Computed values

formula	symmetry	case	experimental value	functional	remark	result
Ru5Mo3	P4/mmm	-	-	LAK	doubtful	density of states within about 0.2 eV of the Fermi level 0.732 states/eV per atom
bcc tungsten	-	-1.5% [110] uniaxial strain	-	DFT (r2SCAN)	-	density of states within about 0.2 eV of the Fermi level 0.392 states/eV per atom; mean Fermi velocity 8.461 10⁵ m/s; energy relative to the unstrained cell 5.383 meV/atom; uniaxial stress, positive in tension -6.869 GPa
Sn2IrCd	Cmcm, no. 63	-	-	rMGGAC	-	density of states within about 0.2 eV of the Fermi level 0.310 states/eV per atom
ditungsten trinitride	P63/mmc, no. 194	pressurized to 3 GPa	-	rVV10	-	density of states within about 0.2 eV of the Fermi level 0.397 states/eV per atom
Fe3MnHf4	P4/mmm, no. 123	-	-	r²SCAN+SOC	-	density of states within about 0.2 eV of the Fermi level 0.404 states/eV per atom; largest spin moment on one atom 0.854 μB; largest orbital moment on one atom, in size 0.013 μB
Al2InC	P63/mmc, no. 194	-	-	DFT (r2SCAN)	-	density of states within about 0.2 eV of the Fermi level 0.117 states/eV per atom
GaZn2Ge	Pmma, no. 51	-	-	hybrid DFT (HSE06)	-	density of states within about 0.2 eV of the Fermi level 0.314 states/eV per atom
Cu2NiCo3	P4mm, no. 99	under biaxial strain of -0.5% in the (001) plane	-	DFT-LDA	-	density of states within about 0.2 eV of the Fermi level 1.013 states/eV per atom; spin polarisation near the Fermi level -61.96 %; largest spin moment on one atom 1.534 μB
NdKO2	R-3m, no. 166	lattice parameters set to RbNdO2 values	-	DFT (PBEsol)	-	density of states within about 0.2 eV of the Fermi level 1.141 states/eV per atom; mean Fermi velocity 0.855 10⁵ m/s; spin polarisation near the Fermi level 100 %; largest spin moment on one atom 2.846 μB
Bi2NiCu3Au2	Amm2, no. 38	-	-	DFT (PBEsol)	-	density of states within about 0.2 eV of the Fermi level 0.407 states/eV per atom
Al4Ni3Ru2W	P4mm, no. 99	+3% [110] uniaxial strain	-	MS0	-	density of states within about 0.2 eV of the Fermi level 0.591 states/eV per atom
Zn2Pd2Co2ZrHf	P-4m2, no. 115	-	-	HISS	-	density of states within about 0.2 eV of the Fermi level 0.414 states/eV per atom
Pt3Ta	I4/mmm, no. 139	-	-	AM05	-	density of states within about 0.2 eV of the Fermi level 0.342 states/eV per atom
BiIn2Cu	R3m, no. 160	-	-	OFR2	-	density of states within about 0.2 eV of the Fermi level 0.446 states/eV per atom; mean Fermi velocity 8.805 10⁵ m/s
CuMnTi4	P4/mmm, no. 123	-	-	SCAN+rVV10	-	density of states within about 0.2 eV of the Fermi level 1.094 states/eV per atom
Ni3Pt5	Cmmm, no. 65	-	-	DFT (r2SCAN)	-	density of states within about 0.2 eV of the Fermi level 1.203 states/eV per atom; spin polarisation near the Fermi level -51.57 %; largest spin moment on one atom 1.011 μB
Y4CGa2	I4/mmm, no. 139	lattice parameters set to Y4CSn2 values	-	DFT (r2SCAN)	-	density of states within about 0.2 eV of the Fermi level 0.718 states/eV per atom
Mn2AlB2 MAB phase	Cmmm	+2% uniaxial strain along [001], other dimensions held	unstrained Mn2AlB2 (Cmmm): ordered moment = 0.71 μB (for Mn, at 1.6 K, by neutron diffraction)	hybrid DFT (HSE06)	-	density of states within about 0.2 eV of the Fermi level 0.105 states/eV per atom; spin polarisation near the Fermi level 98.20 %; largest spin moment on one atom 0.634 μB; energy relative to the unstrained cell 6.282 meV/atom; uniaxial stress, positive in tension 11.15 GPa
triuranium silicide	I4/mmm, no. 139	initial symmetry C2/m	-	PBEsol+SOC	-	density of states within about 0.2 eV of the Fermi level 2.150 states/eV per atom; energy relative to the Fmmm structure 0.000 meV/atom
antimony	R-3m, no. 166	-	-	r²SCAN+D3(BJ)	-	density of states within about 0.2 eV of the Fermi level 0.173 states/eV per atom
AlZn2Ba4	R-3m, no. 166	-	-	DFT (PBEsol)	-	density of states within about 0.2 eV of the Fermi level 0.924 states/eV per atom; shear modulus (Hill average) 11.22 GPa; Young's modulus (Hill average) 27.68 GPa; elastic constant C11 33.25 GPa; elastic constant C12 14.61 GPa; elastic constant C13 6.71 GPa
CoIrFe4Si2	P-4m2, no. 115	-	-	DFT (r2SCAN)	-	density of states within about 0.2 eV of the Fermi level 0.413 states/eV per atom; spin polarisation near the Fermi level 3.64 %; shear modulus (Hill average) 92.27 GPa; Young's modulus (Hill average) 243.8 GPa; elastic constant C11 388.3 GPa; elastic constant C12 96.10 GPa
Ga3MgSr2	Cm, no. 8	-	-	DFT (PBEsol)	-	density of states within about 0.2 eV of the Fermi level 0.424 states/eV per atom
Ti2CrN	R3m	-	-	DFT (r2SCAN)	-	density of states within about 0.2 eV of the Fermi level 0.772 states/eV per atom; mean Fermi velocity 2.519 10⁵ m/s; spin polarisation near the Fermi level 27.76 %; largest spin moment on one atom 3.144 μB
NiCo	R-3m, no. 166	pressurized to 9 GPa	NiCo (alloy, Fm-3m) at ambient pressure: ordered moment = 1.8 μB (for Co, neutron diffuse scattering)	BLYP+SOC	-	density of states within about 0.2 eV of the Fermi level 1.045 states/eV per atom; largest spin moment on one atom 1.565 μB; largest orbital moment on one atom, in size 0.062 μB
GaB4AsSb4	Cm, no. 8	under biaxial strain of -3.6% in the (001) plane	-	optB88-vdW	-	density of states within about 0.2 eV of the Fermi level 0.084 states/eV per atom
W3Mo3Ni2	P4mm	-	-	DFT (r2SCAN)	-	density of states within about 0.2 eV of the Fermi level 0.765 states/eV per atom; shear modulus (Hill average) 78.83 GPa; Young's modulus (Hill average) 215.7 GPa; elastic constant C11 311.0 GPa; elastic constant C12 258.2 GPa; elastic constant C13 249.7 GPa
Ti	P6/mmm	-0.5% uniaxial strain along [0001]	-	optB88-vdW	doubtful: the average over energy may be far from the value at the Fermi level itself, and can even change the other way	density of states within about 0.2 eV of the Fermi level 1.070 states/eV per atom
Pt4SmBa	F-43m, no. 216	-	-	optPBE-vdW	-	density of states within about 0.2 eV of the Fermi level 3.263 states/eV per atom; spin polarisation near the Fermi level 80.79 %; largest spin moment on one atom 5.491 μB
TiIr	P4/mmm	-1.6% uniaxial strain along [001]	-	DFT-LDA	-	density of states within about 0.2 eV of the Fermi level 1.011 states/eV per atom; mean Fermi velocity 4.140 10⁵ m/s
PdZn6Co	P4/mmm, no. 123	pressurized to 10 GPa	-	DFT (PBEsol)	-	density of states within about 0.2 eV of the Fermi level 0.473 states/eV per atom
La4AlSbSe2	P2/m	-	-	HISS	-	density of states within about 0.2 eV of the Fermi level 0.240 states/eV per atom